crystal	symmetry	system	theory	remark	result	lab value
Pd2AgS4	P2/m	-	r²SCANh	-	calculated E_g^dir 1.016 eV	-
epsilon-FeSi	P213	-3% biaxial strain in the (110) plane	PET-MAD-S 1.6 (machine-learned potential)	-	strain energy per atom 28.51 meV/atom; avg. in-plane stress (+ = tension) -14.61 GPa	-
Sn7S2Se2Te3	R-3m	-	MACE-MPA-0 (machine-learned potential)	-	heat of formation -0.36 eV per atom	-
Sc3Ga2N5	I-4m2	-	revTPSS	-	calculated E_g^dir 2.026 eV	-
CdH12TeO9	R3	-	MACE-MPA-0 (machine-learned potential)	-	stiffness matrix element C44 11.14 GPa; VRH Poisson's ratio 0.273; polycrystalline longitudinal sound velocity 4.089 km s⁻¹; transverse acoustic velocity v_T in polycrystalline form 2.285 km s⁻¹; Debye temperature Θ_D from the average sound velocity 353.7 K	-
ZrPt7	Fm-3m	ε_[111] = +3%, uniaxial	HSE	-	calculated energy gap 0.00 eV	-
CdSnAs2	Amm2	-	r²SCAN	-	heat of formation -0.14 eV per atom	CdSnAs2 (I-42d): formation enthalpy -60.7 kJ/mol
CrFe2Ni5	I4/mmm	(001) biaxial strain, ε = -1%	r²SCAN	doubtful: it relaxed to a cell whose proportions differ from the given one's by over 8%	cell volume per atom 11.3 Å3/atom	-
KAg3ZrSe2S2	Cmm2	(001) biaxial strain, ε = +2%	GGA-PBEsol	-	electron band mass 0.28 mₑ	-
CdNbPt2	P4/mmm	-	RPA@r²SCAN	-	heat of formation -0.59 eV per atom	-
Rh2Ag	P-3m1	-	PET-OMat-S (machine-learned potential)	-	cell volume per atom 15.2 Å3/atom	-
LuScTa2O8	P2	(100) biaxial strain, ε = -0.75%	GGA-PBEsol	-	cell volume per atom 11.9 Å3/atom	-
Ni2PdIn2	P3m1	in the unit cell of Ni2CuIn2	GGA-PBEsol	-	stiffness matrix element C33 318.1 GPa; stiffness matrix element C44 37.37 GPa; VRH Poisson's ratio 0.365; polycrystalline longitudinal sound velocity 4.707 km s⁻¹; transverse acoustic velocity v_T in polycrystalline form 2.170 km s⁻¹; Debye temperature Θ_D from the average sound velocity 291.3 K	-
Nb4MoGa	P4/mcc	-	vdW-DF-cx	doubtful: it includes the strain energy of another functional's geometry	heat of formation 0.09 eV per atom	-
Ruddlesden-Popper Ba4Zr3S10	I4/mmm	ε_[110] = +1.5%, uniaxial	GGA-PBEsol	-	cell volume per atom 25.7 Å3/atom	-
FeB	P-6m2	-	r²SCAN	-	lattice parameter along the a axis 2.632 Å; lattice parameter c 2.673 Å; D_calc 6.900 g/cm³; mean nearest-neighbor separation 2.024 Å; shortest bond length from B to its first coordination sphere 2.024 Å; first-shell B bond distance (max.) 2.024 Å	FeB (Pnma): density 6.75 g/cm³
WMo2SnSe8	P3m1	-	rVV10	-	heat of formation -0.36 eV per atom	-
AsS	C2/c	P = 3 GPa	r²SCAN+D3(BJ)	-	cell volume per atom 21.8 Å3/atom	AsS (C2/c) at ambient pressure: volume 25.38 Å³/atom (diffraction)
TiMnAu6	C2/m	-	PBEsol+DMFT	-	calculated energy gap 0.00 eV	-
Zr3AlN	Cmcm	ε_[001] = +1.5%, uniaxial	HSE	-	calculated energy gap 0.00 eV	-
Mn5HgS4Se2	P3m1	-	r²SCAN	-	heat of formation -0.86 eV per atom	-
Ru2IrCo3Ni2	Pmmm	-	PET-OMat-S (machine-learned potential)	without LO-TO splitting	highest-frequency Γ mode without LO–TO splitting 245 cm^-1	-
InSc3N4	R3m	(0001) biaxial strain, ε = +2.4%	SevenNet-l3i5 (machine-learned potential)	-	cell volume per atom 15.4 Å3/atom	-
In5GeS4	I4/m	-	GGA-PBEsol	-	N(E) within ~0.2 eV of E_F 0.260 states/eV per atom	-